Calculated properties

According to SCAN0, magnesium orthovanadate (Cmce, no. 64) has a computed maximum gap around the Fermi energy of 6.145 eV and a computed ε(lowest unoccupied) − ε(highest occupied) of 6.145 eV. In the lab, it shows an optical gap of 3.85 eV (fundamental absorption boundary, optical absorption). According to MGGAC, a Ru atom occupying a Zn lattice site (Ru_Zn) in trirutile zinc tantalate (sublattice concentration 1/4) (remark: doubtful) has a computed maximum gap around the Fermi energy of 1.320 eV. Experimentally, undoped ZnTa2O6 (Pbcn) has a band gap of 4.36 eV. At the HSE06+D3(BJ) level, HfS3 (P21/m) shows a computed maximum gap around the Fermi energy of 1.959 eV and a computed ε(lowest unoccupied) − ε(highest occupied) of 1.959 eV. In the lab, it shows a band gap of 2.45 eV (monoclinic P2_1/m, single crystal, UV-VIS absorption). According to GGA-PBEsol, a Rb atom occupying a Cs lattice site (Rb_Cs) (8-fold site) in MnCs3H5 (I4/mcm, no. 140) (sublattice concentration 1/12) has a computed maximum gap around the Fermi energy of 1.354 eV and a computed ε(lowest unoccupied) − ε(highest occupied) of 1.354 eV. At the HSE level, a Te atom occupying an As lattice site (Te_As) in Zn2Si2P3As (C2, no. 5) (sublattice concentration 1/4) shows a computed maximum gap around the Fermi energy of 1.511 eV and a computed ε(lowest unoccupied) − ε(highest occupied) of 0.000 eV. According to GGA-PBEsol, Zn5MgS5Se (P3m1, no. 156) has a computed maximum gap around the Fermi energy of 1.573 eV and a computed ε(lowest unoccupied) − ε(highest occupied) of 1.573 eV. According to HSE, a neutral Sr self-interstitial (Sr_i) in NiSrTeO6 (P312, no. 149) (27 atoms per supercell) (remark: doubtful) has a computed maximum gap around the Fermi energy of 1.362 eV. At the r2SCAN+D3(BJ) level, S substituting for As (site 2 of 2) in Ga6P3As2Sb (Cm) (1 in 6) shows a computed maximum gap around the Fermi energy of 0.827 eV and a computed ε(lowest unoccupied) − ε(highest occupied) of 0.000 eV. According to AK13, a Cd atom occupying a Zn lattice site (Cd_Zn) (site 3 of 6) in Zn6BeS4Te3 (Cm, no. 8) (sublattice concentration 1/12) has a computed maximum gap around the Fermi energy of 2.292 eV and a computed ε(lowest unoccupied) − ε(highest occupied) of 2.292 eV. At the RS-DDH level, a neutral Ga-on-In antisite defect (Ga_In) in GaInSe3 (C2/m, no. 12) (30 atoms per supercell) shows a computed maximum gap around the Fermi energy of 1.479 eV and a computed ε(lowest unoccupied) − ε(highest occupied) of 1.479 eV. At the HSE level, SrCuTaS4 (P21/m) shows a computed maximum gap around the Fermi energy of 2.994 eV and a computed ε(lowest unoccupied) − ε(highest occupied) of 2.994 eV. According to GGA-PBEsol, Pt substituting for Nb in ferroelectric LiNbO3 (R3c) (1 in 8) has a computed maximum gap around the Fermi energy of 1.700 eV and a computed ε(lowest unoccupied) − ε(highest occupied) of 0.000 eV. As measured, undoped LiNbO3 (trigonal, R3c) has a band gap of 4.0 eV. According to HSE, a Cd atom occupying a Cu lattice site (Cd_Cu) (site 1 of 3) in Ga3Cu3Se2Te4 (C2, no. 5) (sublattice concentration 1/6) has a computed maximum gap around the Fermi energy of 0.852 eV and a computed ε(lowest unoccupied) − ε(highest occupied) of 0.000 eV. At the DSH level, thortveitite-type indium digermanate shows a computed maximum gap around the Fermi energy of 5.302 eV and a computed ε(lowest unoccupied) − ε(highest occupied) of 5.302 eV. Measurements on In2Ge2O7 (C2/m) find a band gap of 4.43 eV. At the HSE level, SiGe (P-4m2, no. 115) shows a computed maximum gap around the Fermi energy of 0.928 eV and a computed ε(lowest unoccupied) − ε(highest occupied) of 0.928 eV. When Si0.5Ge0.5 (alloy, amorphous) is measured, the optical gap is 1.43 eV (film, hydrogenated a-Si,Ge:H, about 50 at.% Ge, magnetron sputtered, Tauc plot). At the GGA-PBEsol level, Tl12Li3S2F13 (P1, no. 1) (well-separated dopants) shows a computed maximum gap around the Fermi energy of 2.213 eV and a computed ε(lowest unoccupied) − ε(highest occupied) of 2.213 eV. At the HSE06+D3(BJ) level, a Hg atom occupying a Ga lattice site (Hg_Ga) (next to 1 Ga and 3 Se) in Ga2In2Se3Te (P1, no. 1) (sublattice concentration 1/8) shows a computed maximum gap around the Fermi energy of 0.946 eV and a computed ε(lowest unoccupied) − ε(highest occupied) of 0.000 eV. At the HSE level, Ge substituting for C (next to 1 H) in LiC2HO2 (P-1) (1 in 12) shows a computed maximum gap around the Fermi energy of 2.662 eV and a computed ε(lowest unoccupied) − ε(highest occupied) of 2.662 eV. According to r2SCAN+D3(BJ)-ATM, a Br atom occupying a Se lattice site (Br_Se) in AlZn2AgSe4 (I-42m, no. 121) (sublattice concentration 1/16) has a computed maximum gap around the Fermi energy of 1.580 eV and a computed ε(lowest unoccupied) − ε(highest occupied) of 0.000 eV. According to HISS, Cr substituting for V in Ca3VN3 (Cmcm) (1 in 4) has a computed maximum gap around the Fermi energy of 2.241 eV, a computed ε(lowest unoccupied) − ε(highest occupied) of 2.241 eV, a net spin magnetization integrated over the cell of 1 μB and a largest atomic spin magnetic moment of 0.874 μB. According to MS0, Zn4CsP3 (P4/mmm, no. 123) has a computed maximum gap around the Fermi energy of 0.269 eV and a computed ε(lowest unoccupied) − ε(highest occupied) of 0.269 eV. At the r2SCANh level, TlSbO3 (R-3, no. 148) shows a computed maximum gap around the Fermi energy of 3.667 eV and a computed ε(lowest unoccupied) − ε(highest occupied) of 3.667 eV. At the B1WC level, Co substituting for Ca in scheelite-type CaMoO4 (I41/a) (25% Co) shows a computed maximum gap around the Fermi energy of 3.764 eV, a computed ε(lowest unoccupied) − ε(highest occupied) of 3.764 eV, a net spin magnetization integrated over the cell of 3 μB and a largest atomic spin magnetic moment of 2.705 μB. Experimentally, undoped CaMoO4 (I41/a) has a band gap of 4.76 eV (single crystal, optical absorption edge). According to HLE17, a B atom occupying a C lattice site (B_C) (site 2 of 2) in PdKRbC2 (P3m1, no. 156) (sublattice concentration 1/12) (remark: doubtful) has a computed maximum gap around the Fermi energy of 1.659 eV. According to HSE, a S atom occupying a N lattice site (S_N) (next to 1 In, 2 Sc and 3 Y) in In2Sc3Y3N8 (P2/m, no. 10) (sublattice concentration 1/16) has a computed maximum gap around the Fermi energy of 1.684 eV and a computed ε(lowest unoccupied) − ε(highest occupied) of 0.000 eV. At the r²SCAN level, a Pb atom occupying a Ti lattice site (Pb_Ti) in TiCaF5 (C2/c, no. 15) (x_Pb = 25%) shows a computed maximum gap around the Fermi energy of 2.592 eV and a computed ε(lowest unoccupied) − ε(highest occupied) of 0.000 eV. According to r²SCAN, a Se atom occupying an O lattice site (Se_O) (site 1 of 3) in a sheet of arsenic dioxide (sublattice concentration 1/16) has a computed maximum gap around the Fermi energy of 3.625 eV and a computed ε(lowest unoccupied) − ε(highest occupied) of 3.625 eV. At the r²SCAN level, a Pt atom occupying an Al lattice site (Pt_Al) in magnesium aluminium oxide (Cmcm, no. 63) (sublattice concentration 1/12) (remark: doubtful) shows a computed maximum gap around the Fermi energy of 1.708 eV. According to DD-r2SCANH, Zn3CdSTe3 (Pm, no. 6) has a computed maximum gap around the Fermi energy of 2.097 eV and a computed ε(lowest unoccupied) − ε(highest occupied) of 2.097 eV. According to HSE, a neutral missing Ti atom (v_Ti) in TiK2S3 (C2/c, no. 15) (24 atoms per supercell) has a computed maximum gap around the Fermi energy of 2.554 eV and a computed ε(lowest unoccupied) − ε(highest occupied) of 2.554 eV. At the HSE level, K3NiO2 (P42/mnm) shows a computed maximum gap around the Fermi energy of 2.681 eV, a computed ε(lowest unoccupied) − ε(highest occupied) of 2.681 eV and a largest atomic spin magnetic moment of 0.935 μB. According to GGA-PBEsol, a neutral missing O atom (v_O) in TeOSe (P21/m, no. 11) (24 atoms per supercell) has a computed maximum gap around the Fermi energy of 0.778 eV and a computed ε(lowest unoccupied) − ε(highest occupied) of 0.778 eV.